| crystal | symmetry | system | lab value | functional | remark | result |
|---|---|---|---|---|---|---|
| cubic Cu3AgCl4 | P-43m | - | - | revPBE | - | hole mass (harmonic mean over directions) 1.238 m_e; shear modulus (Hill average) 3.97 GPa; Young's modulus (Hill average) 11.55 GPa; highest zone-centre vibration of the computed cell 212.4 cm⁻¹; energy of mixing from CuCl and AgCl in the F-43m structure 9.251 meV/atom; Poisson's ratio (Hill average) 0.454 |
| tetragonal Nb2CN | P4/mmm | (110) slab, thickness t = 4.4 Å | - | GGA-PBE | - | calculated band gap 0.00 eV |
| Al6As4SbP | C222 | - | - | LDA | - | Vickers hardness (empirical estimate) 6.286 GPa; longitudinal speed of sound in a polycrystal 5.869 km/s; transverse speed of sound in a polycrystal 3.343 km/s; elastic Debye temperature 390.0 K |
| NaCl-type InSe | - | (110) slab, thickness t = 8.4 Å | InSe (R3m): work function = 4.5 eV ((001) face, XPS secondary-electron cutoff) | GGA-PBE | - | work function 4.30 eV |
| chalcopyrite AgGaS2 | - | - | volume = 21.15 Å³/atom (diffraction) | PET-OMAD-S (machine-learned potential) | - | volume 21.0 Å³/atom |
| rhombohedral ordered Si0.5Ge0.5 | R3m | neutral Ge vacancy (next to 1 Ge and 3 Si), germanium-rich, 32 atoms/cell | - | GGA-PBEsol | doubtful: it includes the strain energy of another functional's geometry | formation energy 3.15 eV |
| rhombohedral In2ScGaO6 | R3 | - | - | PW91 | - | volume 12.0 Å³/atom |
| trigonal MgGeN2 | P3m1 | - | - | GGA-PBEsol | doubtful | mean distance from Ge to its nearest neighbour 1.758 Å |
| rhombohedral TaTiB2 | R-3m | - | - | GGA-PBE | - | formation energy -0.52 eV/atom |
| PbCdTe2 | R3m | sheet, 2 layers | - | vdW-DF-cx | doubtful | electron affinity 4.59 eV |
| NbSe2Br2 | P-1 | - | - | HSE | - | calculated smallest direct gap 1.790 eV |
| KLaC2O6 | Cm | - | - | GGA-PBEsol | - | shortest distance between two atoms 1.250 Å |
| trigonal Al3PAs2 | P3m1 | neutral As-on-P antisite, 24-atom cell, chemical potentials of the pure elements | - | r2SCAN+D3(BJ) | doubtful: it includes the strain energy of another functional's geometry | formation energy 0.20 eV |
| cubic Pt | Fm-3m | neutral monovacancy, 27-atom cell, chemical potentials of the pure elements | Pt (fcc, Fm-3m): vacancy formation energy = 1.5 eV | SevenNet-0 (machine-learned potential) | - | formation energy 0.80 eV |
| bcc In | - | (110) slab, thickness t = 13.5 Å | - | GGA-PBE | - | mean distance to the nearest neighbour 3.279 Å; distance between the film's outermost nuclei 10.71 Å; shortest distance between two atoms 3.274 Å |
| ferroelectric LiTaO3 | R3c | (11-20) surface, 5.1 Å film | - | SevenNet-l3i5 (machine-learned potential) | - | surface energy 0.92 J/m2 |
| HfZrO4 | I-4m2 | (100) surface, 4.0 Å film | - | GGA-PBE | - | ionization potential 7.09 eV |
| rhombohedral RbBiF6 | R-3 | neutral F interstitial, 24-atom supercell at +2% equibiaxial strain parallel to (0001), pure elements as reservoirs | - | GGA-PBEsol | doubtful: it includes the strain energy of another functional's geometry | formation energy 0.70 eV |
| rhombohedral ScBiFe2O6 | R3 | neutral Bi-on-Sc antisite, calculated in a cell of 40 atoms | - | GGA-PBE | - | net spin moment of the cell 0.000 μB; largest spin moment on one atom 3.708 μB |
| hexagonal WSi2 | P6222 | (11-20) surface, 3.1 Å film | WSi2 (I4/mmm): work function = 4.7 eV (300 K) | GGA-PBEsol | - | work function 4.67 eV |
| ordered GeTe0.75Se0.25 | - | two-dimensional structure | - | PBE0@PBE | - | calculated band gap 1.94 eV |
| B20 NiSi | P213 | (001) slab, thickness t = 9.0 Å | - | r²SCAN | doubtful: it includes the strain energy of another functional's geometry | surface energy 1.00 J/m2 |
| rhombohedral Cu3AgO2 | R-3m | - | - | GGA-PBE | - | density 6.204 g/cm³; mean distance to the nearest neighbour 1.919 Å; mean distance from Cu to its 2 nearest neighbours 1.842 Å |
| monoclinic ordered PtS0.5Te0.5 | P21/m | - | - | GGA-PBEsol | - | formation energy -0.32 eV/atom |